{"compound": "ordered OsGe0.25Sn0.75", "space_group": "R3, rhombohedral", "method": "MACE-MPA-0 (machine-learned potential)", "bulk modulus K [GPa]": 176}
{"compound": "cubic GeTe", "space_group": "Fm-3m", "method": "DFT (PBEsol)", "bulk modulus K [GPa]": 58, "expt.": "GeTe (rhombohedral, R3m): bulk modulus 38.7 GPa (ceramic, 300 K, derived from ultrasonic sound velocities)"}
{"compound": "AsKMgO3Zn3", "space_group": "Amm2, orthorhombic", "method": "SevenNet-0 (machine-learned potential)", "bulk modulus K [GPa]": 59}
{"compound": "diamond cubic Si", "space_group": "Fd-3m", "method": "optB88-vdW", "bulk modulus K [GPa]": 89, "expt.": "bulk modulus 99 GPa (diamond)"}
{"compound": "Fe4Ni", "space_group": "C2/m, monoclinic", "method": "MACE-MPA-0 (machine-learned potential)", "bulk modulus K [GPa]": 182, "expt.": "Fe0.8Ni0.2 (alloy, ε (hcp), P63/mmc): bulk modulus 171.8 GPa (high-pressure phase, extrapolated to zero pressure, diamond-anvil XRD)"}
{"compound": "CGe2Si7Sn2", "space_group": "Cm, monoclinic", "method": "SevenNet-l3i5 (machine-learned potential)", "bulk modulus K [GPa]": 69}
{"compound": "AlCdInO4", "space_group": "R3m, rhombohedral", "method": "SevenNet-l3i5 (machine-learned potential)", "bulk modulus K [GPa]": 151}
{"compound": "ordered W0.5Mo0.5N", "space_group": "P3m1, trigonal", "method": "PET-MAD-S 1.6 (machine-learned potential)", "bulk modulus K [GPa]": 242}
{"compound": "Ga2AlAs3", "space_group": "Pm", "method": "PET-OMat-S (machine-learned potential)", "bulk modulus K [GPa]": 62}
{"compound": "SnSiGe2O8", "space_group": "P-1", "method": "DFT (PBE)", "bulk modulus K [GPa]": 209}
{"compound": "Cs2Ni2PdSe4", "space_group": "C2/m, monoclinic", "method": "SevenNet-0 (machine-learned potential)", "bulk modulus K [GPa]": 17}
{"compound": "MgSiO3", "space_group": "R3c", "method": "MACE-MPA-0 (machine-learned potential)", "bulk modulus K [GPa]": 216, "expt.": "MgSiO3 (akimotoite): bulk modulus 212 GPa (adiabatic)"}
{"compound": "CuLiS8Ti4", "space_group": "F-43m, cubic", "method": "DFT (PBE)", "bulk modulus K [GPa]": 79}
{"compound": "In2PAs", "space_group": "Pmn21", "method": "GFN1-xTB (tight binding)", "bulk modulus K [GPa]": 60}
{"compound": "ordered Mg0.5Zn0.5GeO3", "space_group": "R3, rhombohedral", "method": "DFT (PBEsol)", "bulk modulus K [GPa]": 177}
{"compound": "Cs3O6RbSeW", "space_group": "P3, trigonal", "method": "PET-OMat-S+D3(BJ) (machine-learned potential)", "bulk modulus K [GPa]": 21}
{"compound": "ordered In0.75Ga0.25AlO3", "space_group": "R3, rhombohedral", "method": "MACE-MPA-0 (machine-learned potential)", "bulk modulus K [GPa]": 179}
{"compound": "Mo3Co2Si3", "space_group": "Cmcm", "method": "SevenNet-l3i5 (machine-learned potential)", "bulk modulus K [GPa]": 220}
{"compound": "InSn3", "space_group": "I4/mmm, tetragonal", "method": "DFT (PBE)", "bulk modulus K [GPa]": 44}
{"compound": "N2NbTi", "space_group": "P-6m2, hexagonal", "method": "SevenNet-0 (machine-learned potential)", "bulk modulus K [GPa]": 320}
{"compound": "Br2ClCsPb", "space_group": "P4/mmm, tetragonal", "method": "DFT-LDA", "bulk modulus K [GPa]": 27}
{"compound": "LaNbO8TaY", "space_group": "P2, monoclinic", "method": "MACE-MPA-0 (machine-learned potential)", "bulk modulus K [GPa]": 137}
{"compound": "Fe2CoPd", "space_group": "P4/mmm", "method": "DFT (PBE)", "bulk modulus K [GPa]": 169}
{"compound": "AgBiK2", "space_group": "Cmcm, orthorhombic", "method": "MACE-MPA-0 (machine-learned potential)", "bulk modulus K [GPa]": 19}
{"compound": "C5Pb2Si3", "space_group": "C2, monoclinic", "method": "DFT (PBE)", "bulk modulus K [GPa]": 156}
{"compound": "BaI2Na4S2", "space_group": "P4/mmm, tetragonal", "method": "DFT (PBEsol)", "bulk modulus K [GPa]": 20}
{"compound": "ordered Cs0.75Rb0.25Br0.5I0.5", "space_group": "I4mm, tetragonal", "method": "PET-OMat-S (machine-learned potential)", "bulk modulus K [GPa]": 11}
{"compound": "AlGa2In2N6Sc", "space_group": "Cm, monoclinic", "method": "DFT (PBE)", "bulk modulus K [GPa]": 149}
{"compound": "CsCl-type CuSc", "method": "PET-MAD-S 1.6 (machine-learned potential)", "bulk modulus K [GPa]": 83}
{"compound": "SnPbGe2Se4", "space_group": "Pm", "method": "rVV10", "bulk modulus K [GPa]": 30}
{"compound": "Al3Ni", "space_group": "Pm-3m", "method": "MACE-MPA-0 (machine-learned potential)", "bulk modulus K [GPa]": 117}
{"compound": "Co2PtCu", "space_group": "Pmmm", "method": "PET-OMat-S (machine-learned potential)", "bulk modulus K [GPa]": 184}